Simulation summary

compound, symmetry, case, functional, remark, result, experiment
rock-salt gallium nitride, -, -, OFR2, -, average volume per atom 9 Å^3/atom, GaN (P63mc): volume = 11.52 Å³/atom (diffraction)
Ag2CuPbSe4, I-4, -, SevenNet-l3i5 (machine-learned potential), -, average volume per atom 27 Å^3/atom, -
Si2H2Cl4, P21/c, -, rVV10, doubtful, m_h* (harmonic average over directions) 5.537 m0, -
rhombohedral KIrTe₂, #166, -, DFT-PBEsol, -, CBM effective mass 0.23 m0, -
Au6Sn5, C2/c, on the lattice of Cu6Sn5, hybrid DFT (HSE06), -, computed electronic band gap 0.0 eV, -
Ga3BN3As, Cm, at 9 GPa, DFT (r2SCAN), -, average volume per atom 12 Å^3/atom, -
orthorhombic SrMnIrAs₂, #22, +0.8% uniaxial strain along [001], SevenNet-l3i5 (machine-learned potential), -, average volume per atom 20 Å^3/atom, -
orthorhombic Cs₂MgCdAg₂S₄, #21, -, MGGAC, -, threshold energy for strong absorption (10 per micrometer) 3.885 eV; optical reflectivity at a wavelength of 589 nm 13.39 %; index of refraction at 589 nm 2.154; optical extinction coefficient at a wavelength of 589 nm 0.000; index of refraction at 193 nm 1.882; optical extinction coefficient at a wavelength of 193 nm 1.217, -
tetragonal TiPdHg₂, #123, -, DFT (r2SCAN), not the ground state; doubtful, average v_F 3.964 10⁵ m/s, -
orthorhombic In₂Al₂NAs₃, #38, -, hybrid DFT (HSE06), "doubtful: the average over energy may be far from the value at the Fermi level itself, and can even change the other way", mean density of states in a window of roughly ±0.2 eV centred on E_F 0.059 states/eV per atom, -
triclinic SnSiGeO₆, #1, +0.8% biaxial strain in the (010) plane, WC, -, computed electronic band gap 3.0 eV, -
tetragonal Mn₈FeCoZn₂, #139, -, PET-OMat-S (machine-learned potential), not the ground state, B_0 108 GPa, -
tetragonal NpSi₃, #123, +2.4% biaxial strain in the (001) plane, WC, -, mean density of states in a window of roughly ±0.4 eV centred on E_F 1.149 states/eV per atom; largest local magnetic moment (spin contribution) 2.526 Bohr magnetons, -
RuCo2NiAl2, P3m1, -, DFT (LDA), doubtful, min. optical phonon freq. at Γ (imag. as negative) 164.5 cm^-1, -
cubic TaNiAgAl, #216, -, DFT (r2SCAN), -, average volume per atom 15 Å^3/atom, -
AuAg, I41/amd, started as I41/amd, hybrid DFT (HSE06), -, computed electronic band gap 0.0 eV, -
rhombohedral Pb₄P₅N₃, #146, -, hybrid DFT (HSE06), -, mean density of states in a window of roughly ±0.4 eV centred on E_F 0.285 states/eV per atom, -
tetragonal Ni₅AlSe₂, #139, -, DFT (LDA), -, mean density of states in a window of roughly ±0.2 eV centred on E_F 0.523 states/eV per atom, -
tetragonal Au₂InSb, #123, -, DFT-PBEsol, -, E_form -0.1 eV atom⁻¹, -
trigonal Hf₂SnS₄Se₂, #156, "+1.5% biaxial strain in the (0001) plane, other dimensions held", HSE06+D3(BJ), -, computed electronic band gap 1.4 eV, -
TaPtS2Te2, P2/m, -, r²SCAN+D3(BJ), -, E_form -0.5 eV atom⁻¹, -
triclinic Ag₅Sn₂, #2, -1.6% biaxial strain in the (010) plane, DFT-PBEsol, -, average volume per atom 19 Å^3/atom, -
trigonal Rh₄NiCu₅, #156, -, hybrid DFT (HSE06), doubtful: it includes the strain energy of another functional's geometry, E_form 0.0 eV atom⁻¹, -
Sr2Ca3Ir2, C2/m, -, DFT (LDA), -, mean density of states in a window of roughly ±0.2 eV centred on E_F 0.447 states/eV per atom, -
cubic bismuth monotelluride (BiTe), #225, -, DFT-PBEsol, -, average volume per atom 33 Å^3/atom, volume = 33.85 Å³/atom (diffraction)
cubic MoPt₃, #221, -0.75% biaxial strain in the (001) plane, MEAM (force field), -, "total energy per atom referenced to zero strain 1.106 meV atom⁻¹; average in-plane normal stress (+ tensile, − compressive) -1.620 GPa", -
Cd2STe, R3m, R3m order with 12% unlike pairs, DFT-PBEsol, -, energy difference ΔE with respect to the R3m arrangement having 25% dissimilar-atom pairs -1.626 meV atom⁻¹, -
trigonal Zn₂Al₂Te₅, #164, -, r²SCAN+D3(BJ), -, average volume per atom 28 Å^3/atom, -
tetragonal MnGaSn, #139, spins alternating (001) planes, optB86b-vdW, doubtful: it includes the strain energy of another functional's geometry, E − E_FM (FM-initialized reference) 28.24 meV per Mn atom, -
W3CrO12, Cm, +3% biaxial strain in the (001) plane, MACE-MPA-0 (machine-learned potential), -, "total energy per atom referenced to zero strain 17.17 meV atom⁻¹; average in-plane normal stress (+ tensile, − compressive) 5.463 GPa", -
Cd5S2SeTe2, I4mm, -, DFT-PBEsol, -, average volume per atom 25 Å^3/atom, -
cubic WTlCl₆, #216, -, vdW-DF3-opt1, -, E_form -1.1 eV atom⁻¹, -